Computed values

Li2PTaO6 (R3) by MACE-MPA-0+D3(BJ) (machine-learned potential) → VRH shear modulus G 52.67 GPa, VRH Young's modulus 133.5 GPa, elastic constant C11 279.4 GPa, elastic constant C12 126.6 GPa, elastic constant C13 14.66 GPa, elastic constant C33 118.6 GPa
Hf2ZrVS8 (P-3m1) by PBE+D3(BJ) → E_form -1.5 eV atom⁻¹
TaMo3 (R-3m) by PBE → calculated E_gap 0.0 eV
NbMoRu2 (P4/mmm), +1.5% (100) biaxial strain by PBEsol → lattice parameter c 7.490 Å, density 10.71 g/cc, average distance from each atom to its closest neighbor 2.714 Å, shortest Ru nearest-neighbour distance 2.685 Å, first-shell Ru bond distance (max.) 2.886 Å, perpendicular strain ε⊥ along the (100) normal -1.364 %
AuInTe2 (P3m1) by MACE-MPA-0 (machine-learned potential) (remark: without LO-TO splitting) → ω_max(Γ) 164 cm⁻¹
ordered Hf0.25Ti0.75O2 (C222), uniaxial strain ∥ [100]: +1.5% by PBEsol → calculated E_gap 2.2 eV
Ti2FeSeS2 (C2) by PBEsol → average volume per atom 15 Å3/atom
manganese dioxide (MnO2) (Pa-3), ferromagnetic by PBEsol → calculated E_gap 0.0 eV; vs measured: MnO2 (β): band gap = 0.26 eV (thermal gap from intrinsic conduction, intrinsic conductivity vs temperature)
ordered Ge1.5Si1.5N4 (R3) by revPBE → electron band mass 0.39 m_0
chalcopyrite CuGaS2 (I-42d) by PET-MAD-S 1.6 (machine-learned potential) → average volume per atom 19 Å3/atom; vs measured: volume = 18.75 Å³/atom (diffraction)
aluminum tantalate (AlTaO4) (I-4m2), -2% (001) biaxial strain by PBE0@PBE → calculated minimum direct band gap 4.961 eV
MoSSe (P6_3mc) by HSE06@PBE → calculated minimum direct band gap 2.120 eV
InAl3Sb4 (Amm2) by PBE → lowest zone-center optical phonon frequency (negative if imaginary) 38.34 cm⁻¹
In3P2As (I-4m2), -0.8% (100) biaxial strain by GFN1-xTB (tight binding) → E(ε) − E(0) 1.030 meV per atom, avg. in-plane stress (+ = tension) -0.772 GPa
HgZn2S3 (P3m1), +1% (0001) biaxial strain by LDA → directional harmonic mean hole mass ⟨1/mh*⟩⁻¹ 0.304 m_0
CdI2-type magnesium bromide, +1% (0001) biaxial strain by PBE+D3(BJ) → ε(0) 6
T2-MgAl2C2, -0.8% (11-20) biaxial strain by PBEsol → lattice parameter a 3.357 Å, lattice parameter c 5.726 Å, density 3.022 g/cc, average distance from each atom to its closest neighbor 2.090 Å, shortest C nearest-neighbour distance 1.996 Å, first-shell C bond distance (max.) 2.187 Å; vs measured: unstrained MgAl2C2 (P-3m1): a = 3.377, c = 5.807 Å (single crystal, single-crystal X-ray diffraction)
HfZr2TiO8 (I-4), -1% uniaxial strain along [110] by PBEsol → calculated E_gap 3.4 eV
β-silicon nitride (P6_3/m), [1-100] axis strained by +2.4%, remaining dimensions unchanged by PBEsol → average distance from each atom to its closest neighbor 1.749 Å, shortest Si nearest-neighbour distance 1.748 Å, first-shell Si bond distance (max.) 1.763 Å
gamma-tellurium dioxide, biaxially strained by +2% in the (100) plane, cell otherwise fixed by PBE → directional harmonic mean hole mass ⟨1/mh*⟩⁻¹ 3.485 m_0, E(ε) − E(0) 1.103 meV per atom, avg. in-plane stress (+ = tension) 0.763 GPa
anatase hafnia (I4_1/amd) by PBEsol → average volume per atom 14 Å3/atom; vs measured: HfO2 (P21/c): volume = 11.53 Å³/atom (diffraction)
PtCo3GeSi3 (Pm) by PBE → E_form -0.5 eV atom⁻¹
rock-salt yttrium nitride (Fm-3m) by r2SCAN → average volume per atom 15 Å3/atom; vs measured: volume = 14.65 Å³/atom (diffraction)
1T-SnSe2 (P-3m1) by LDA → average volume per atom 25 Å3/atom; vs measured: volume = 25.73 Å³/atom (diffraction)
cubic perovskite BTO, optimization started from an orthorhombic Pmmm cell by PW91 → structural energy difference relative to the Pm-3m form 0.00 meV per atom
α-quartz silica (P3_221) by PBE → average volume per atom 13 Å3/atom; vs measured: volume = 12.58 Å³/atom (diffraction)
ordered GaAs0.875P0.125 (P3m1), -2.4% (0001) biaxial strain by PET-MAD-S 1.6+D3(BJ) (machine-learned potential) → average volume per atom 21 Å3/atom
L12 TiPt3 (Pm-3m) by PBEsol+SOC (remark: doubtful) → DOS near EF (about ±0.2 eV) 0.343 states/eV per atom, mean Fermi velocity ⟨vF⟩ 2.474 10⁵ m/s
ordered ZnS0.5Se0.5 (Cm) by LDA → calculated minimum direct band gap 1.668 eV
Sr2RuNbO6 (P4/mmm) by MACE-MPA-0 (machine-learned potential) → E_form -2.5 eV atom⁻¹
IrPd3GeSi3 (Pm) by optB88-vdW → DOS near EF (about ±0.2 eV) 0.246 states/eV per atom
HfZrSn3S5Se5 (P3m1) by PBE+D3(BJ) → average volume per atom 24 Å3/atom